SCAN gives SrAl2ZrO6 in R32, #155 (remark: doubtful: it includes the strain energy of another functional's geometry) a formation enthalpy of -3.39 eV atom⁻¹. PBE gives Sr2RuNbO6 in P4/mmm, #123 ((110)-plane biaxial strain: +1.6%) an electronic DOS in a window of about ±0.2 eV centered on the Fermi energy of 0.243 states/eV per atom, a DOS spin polarization near EF of -44.44 %, a maximum spin magnetic moment on a single atom of 0.887 μB, a strain energy of 5.718 meV atom⁻¹ and an average in-plane normal stress (+ tensile, − compressive) of 4.480 GPa. In experiments on CrB (I41/amd), the density is 6200 kg/m³ (tetragonal) and a = 2.94, c = 15.72 Å (MoB type (low-temperature modification)). PBE predicts that tetragonal CrB has a density of 6.259 g/cc, an average nearest-neighbor distance of 1.967 angstrom, an a-axis lattice constant of 2.917 angstrom, a c lattice constant of 15.66 angstrom and an average distance from the Cr site to its 7 nearest neighbors of 2.185 angstrom. PBE predicts that Mg2HfSnO6 in I4/m, #87 has a conduction-band effective mass of 0.30 m_0. PBE predicts that Mn3AlGe in Pm-3m (at 10 GPa) has a magnetization M of 1.77 μB per atom. Experiment gives FePt (P4/mmm) an ordered moment of 2.8 μB (for Fe, by neutron diffraction, on a bulk sample). r2SCAN gives L10 FePt ((001)-plane biaxial strain: +1.6%, cell clamped out of plane) an electronic DOS in a window of about ±0.2 eV centered on the Fermi energy of 0.658 states/eV per atom, an average Fermi velocity of 4.937 10⁵ m/s, a DOS spin polarization near EF of -59.19 %, a maximum spin magnetic moment on a single atom of 3.292 μB, a strain energy of 10.19 meV atom⁻¹ and an average in-plane normal stress (+ tensile, − compressive) of 7.019 GPa. Measurements on unstrained TiB (Pnma) find a volume of 10.67 Å³/atom (diffraction). PBEsol predicts that B27-TiB ((001)-plane biaxial strain: -1%) has a mean atomic volume of 10.2 Å³/atom. LDA gives TiSiC2 in P3m1, #156 a hole effective mass mh* harmonically averaged over directions of 1.243 m_0.